evGW0@r2SCAN run on zinc-blende BeSe (F-43m), +2.4% biaxial strain in the (111) plane finished: calculated lowest direct band-gap energy E_dir = 5.604 eV [experimental value: unstrained BeSe (zincblende, F-43m): smallest direct gap = 5.5 eV (direct gap at zone centre)]
r2SCAN run on MgIn3Ga2O8 (Imm2, no. 44) finished: near-Fermi-level density of states (DOS, window half-width ≈ 0.4 eV) = 0.093 states/eV per atom, highest Gamma-point phonon wavenumber of the calculated cell = 593.9 cm^-1, E_mix (ref. MgGa5O8 and MgIn5O8, both F-43m) = 17.33 meV atom⁻¹
MACE-MPA-0 (machine-learned potential) run on L12 HfPt3 finished: lowest Γ-point phonon frequency excluding acoustic modes (imaginary reported as negative) = 121.7 cm^-1
HSE06 run on Rb4RuO4 (C2/m, no. 12) finished: atomic volume = 21.7 A^3/atom
r2SCAN run on NaAg2BiBr4Cl2 (P1, no. 1) finished: calculated density = 4.820 g/cm³, mean NN distance = 2.739 Å, length of lattice vector a = 7.089 Å, cell parameter along the b axis = 7.181 Å, unit cell dimension c = 7.676 Å, average distance d_avg from Br to the 4 nearest atoms = 2.903 Å
PET-OMAD-S (machine-learned potential) run on SnAs (P63/mmc) finished: C44 = 41.94 GPa, Poisson's ratio (Voigt–Reuss–Hill average) = 0.302, aggregate compressional wave velocity VP = 3.971 km s⁻¹, polycrystalline transverse sound velocity = 2.115 km s⁻¹, Debye temperature from elastic constants = 244.8 K [experimental value: SnAs (Fm-3m): Debye temperature = 235 K (calorimetric)]
rVV10 run on Sb3AlSe2S2Te2 (Cm, no. 8) finished: lowest Γ-point phonon frequency excluding acoustic modes (imaginary reported as negative) = 37.16 cm^-1
r2SCAN run on KNaCdTe2 (I-4m2, no. 119) (remark: without LO-TO splitting) finished: highest-frequency Γ mode without LO–TO splitting = 212 cm^-1
r2SCAN run on Ti2Rh (I4/mmm, no. 139), -3% strain along [001], no Poisson relaxation finished: lowest Γ-point phonon frequency excluding acoustic modes (imaginary reported as negative) = 184.5 cm^-1
r2SCAN-L run on RhPt2Sn (P4/mmm), -1.2% uniaxial strain along [110] finished: near-Fermi-level density of states (DOS, window half-width ≈ 0.2 eV) = 0.703 states/eV per atom, Fermi-surface average of vF = 2.900 10⁵ m/s
r2SCAN run on Na4BaBi2 (R-3m, no. 166) finished: lowest Γ-point phonon frequency excluding acoustic modes (imaginary reported as negative) = 43.91 cm^-1
r2SCAN run on Ga6P2As3Sb (P-4m2, no. 115) (remark: without LO-TO splitting) finished: highest-frequency Γ mode without LO–TO splitting = 360 cm^-1
r2SCAN run on MgZn4SeTe4 (Imm2, no. 44) finished: calculated density = 5.151 g/cm³, mean NN distance = 2.586 Å, length of lattice vector a = 4.313 Å, cell parameter along the b axis = 21.46 Å, unit cell dimension c = 6.097 Å, mean bond length between the Mg site and its 4 nearest neighbours = 2.689 Å
PBEsol run on 10H-ZnS (P6_3mc, no. 186), -1.6% isotropic strain within the (0001) plane finished: strain energy per atom = 5.013 meV atom⁻¹, average in-plane normal stress (+ tensile, − compressive) = -2.657 GPa
SCAN run on AgIBr6 (Fm-3m, no. 225) finished: atomic volume = 39.7 A^3/atom
PET-OMat-S (machine-learned potential) run on Li2CdTi6C3 (Cm, no. 8) finished: G_VRH = 37.91 GPa, polycrystalline Young's modulus (Hill) = 98.19 GPa, highest Gamma-point phonon wavenumber of the calculated cell = 669.0 cm^-1, E_mix (ref. LiTi2C and CdTi2C, both R3m) = -31.96 meV atom⁻¹, Poisson's ratio (Voigt–Reuss–Hill average) = 0.295, aggregate compressional wave velocity VP = 5.606 km s⁻¹
optB86b-vdW run on Heusler Co2MnGa, +1.6% axial strain in the [110] direction finished: near-Fermi-level density of states (DOS, window half-width ≈ 0.2 eV) = 0.595 states/eV per atom, Fermi-surface average of vF = 1.832 10⁵ m/s, degree of spin polarisation around EF = 72.17 %, maximum local spin moment = 2.694 Bohr magnetons [experimental value: unstrained Co2MnGa (L21, Fm-3m): ordered moment = 3 μB (for Mn)]
HSE06 run on AuCuAl (P3m1, no. 156), in the unit cell of AuCuZn finished: near-Fermi-level density of states (DOS, window half-width ≈ 0.2 eV) = 0.206 states/eV per atom, Fermi-surface average of vF = 11.94 10⁵ m/s
optB88-vdW run on Ag2Zn (I4/mmm, no. 139), +2.4% isotropic strain within the (100) plane (remark: doubtful) finished: strain energy per atom = 3.088 meV atom⁻¹
PBEsol run on TiAuZn2 (P4/mmm, no. 123) finished: ⟨ρλ⟩ (orientational average) = 7.959 10⁻¹⁶ Ω m², basal-plane ρλ = 6.632 10⁻¹⁶ Ω m², ρλ figure of merit for c-axis transport = 13.27 10⁻¹⁶ Ω m², Poisson's ratio (Voigt–Reuss–Hill average) = 0.357
HSE06 run on lithium niobite (LiNbO2), +1% isotropic strain within the (10-10) plane (remark: without LO-TO splitting) finished: highest-frequency Γ mode without LO–TO splitting = 725 cm^-1
HSE06 run on In2Ga3As4Bi (I-4m2, no. 119) (remark: doubtful: it includes the strain energy of another functional's geometry) finished: formation enthalpy = -0.29 eV/atom
vdW-DF run on LaPt2Al2B (P4/mmm, no. 123) finished: atomic volume = 18.5 A^3/atom
HSEsol run on CrPdNi4 (F-43m) (remark: not the ground state) finished: near-Fermi-level density of states (DOS, window half-width ≈ 0.4 eV) = 0.479 states/eV per atom, degree of spin polarisation around EF = -34.69 %, maximum local spin moment = 3.779 Bohr magnetons
GFN1-xTB (tight binding) run on rock-salt TiC, +1.5% axial strain in the [001] direction finished: strain energy per atom = 2.402 meV atom⁻¹, uniaxial stress σ (positive in tension) = 5.052 GPa
r2SCAN+D3(BJ) run on NbS2F2 (P-1, no. 2), under 4 GPa finished: longest Nb–neighbour distance in the first coordination sphere = 2.126 Å, relative volume change = -8.351 %
SCAN+rVV10 run on zinc-blende CdSe (F-43m, no. 216), -1.2% isotropic strain within the (110) plane finished: strain energy per atom = 1.642 meV atom⁻¹, average in-plane normal stress (+ tensile, − compressive) = -0.627 GPa
r2SCAN run on WVC2 (Amm2, no. 38) finished: formation enthalpy = -0.21 eV/atom
r2SCAN run on Ga7N2P2As3 (R3m, no. 160), -0.75% isotropic strain within the (0001) plane finished: lowest Γ-point phonon frequency excluding acoustic modes (imaginary reported as negative) = 40.19 cm^-1
r2SCAN run on TaMoAu (Cmmm, no. 65) (remark: doubtful: the cell and its end members may not have kept one structure) finished: E_mix (ref. Ta2Au and Mo2Au, both Fmmm) = -93.28 meV atom⁻¹
N12 run on Cs2TeS2 (Cmc2_1, no. 36) finished: direction-averaged hole mass mh (harmonic mean) = 6.363 m_e
PBEsol run on kotulskite (PdTe) (P6_3/mmc, no. 194), +2.4% isotropic strain within the (10-10) plane finished: near-Fermi-level density of states (DOS, window half-width ≈ 0.2 eV) = 0.510 states/eV per atom, Fermi-surface average of vF = 5.706 10⁵ m/s, free-carrier plasma energy averaged over all directions = 5.773 eV, ⟨ρλ⟩ (orientational average) = 11.15 10⁻¹⁶ Ω m², strain energy per atom = 8.328 meV atom⁻¹, average in-plane normal stress (+ tensile, − compressive) = 2.545 GPa